Calculated properties

| Compound | Space group | Case | lab value | Method | Volume [Å³ per atom] |
|---|---|---|---|---|---|
| tetragonal ordered Cd0.5Zn0.5Sc | P4/mmm, #123 | - | - | HSE | 20.4 |
| monoclinic HgCN2 | P21/c, #14 | -2.4% strain applied along the [001] axis | unstrained HgCN2 (P21/c): volume 15.25 Å³/atom (diffraction) | r2SCAN+rVV10 | 14.8 |
| trigonal InAlBP3 | P3m1, #156 | - | - | DFT-LDA | 18.5 |
| triclinic In2AlGaSe4 | P1, #1 | (001)-plane biaxial strain: +1.6% | - | GGA-PBEsol | 26.3 |
| monoclinic ordered MgS0.75Te0.25 | Cm, #8 | - | - | r²SCAN | 25.1 |
| rhombohedral InAl4NAs4 | R3m, #160 | - | - | MS2 | 21.2 |
| hexagonal SnMgSe2 | P63mc, #186 | +1.6% strain applied along the [1-100] axis | - | rVV10 | 29.4 |
| tetragonal HfPd | P4/nmm, #129 | - | - | PBEsol+SOC | 17.7 |
| Ba2Au4AlGaGe2 | C222 | - | - | rev-vdW-DF2 | 23.6 |
| rhombohedral HfSi5C6 | R3, #146 | (0001)-plane biaxial strain: -1.5% | - | rMS-RPBEl | 11.0 |
| Cu2CdSiSe2Te2 | Fmm2 | - | - | vdW-DF3-opt2 | 25.3 |
| orthorhombic TiV2Co6Sn3 | Immm, #71 | pressurized to 4 GPa | - | r²SCAN | 13.3 |
| monoclinic LaBiInS4Cl | Cm, #8 | - | - | r²SCAN | 24.1 |
| trigonal TiV3In2C2 | P3m1, #156 | - | - | GGA-PBEsol | 13.3 |
| rhombohedral Sn2O3 | R-3, #148 | - | - | r²SCAN | 17.7 |
| Zr3N4 | R-3m | +0.8% biaxial strain in the (0001) plane | unstrained Zr3N4 (I-43d): volume 10.94 Å³/atom (diffraction) | DFT-LDA | 12.0 |
| rhombohedral ScAgSSe | R3m, #160 | - | - | HSE | 22.5 |
| tetragonal In2S3 | I41md, #109 | - | In2S3 (R-3c): volume 21.83 Å³/atom (diffraction) | GGA-PBEsol | 30.1 |
| orthorhombic CaTiN2 | Pmmn, #59 | - | volume 13.41 Å³/atom (293 K, diffraction) | PET-OMAD-S (machine-learned potential) | 13.1 |
| tetragonal HfZrNb2Si2 | I4mm, #107 | - | - | PET-MAD-S 1.6 (machine-learned potential) | 18.0 |
| In2Al2P3As | R3m | - | - | GGA-PBEsol | 23.4 |
| rhombohedral Hf2InN | R3m, #160 | - | - | GGA-PBEsol | 16.4 |
| fct FePt | - | +3% strain applied along the [100] axis | unstrained FePt (P4/mmm): volume 13.70 Å³/atom (diffraction) | MEAM (force field) | 13.4 |
| cubic Zn3PtSn8 | Pm-3m, #221 | - | - | vdW-DF3-opt1 | 23.9 |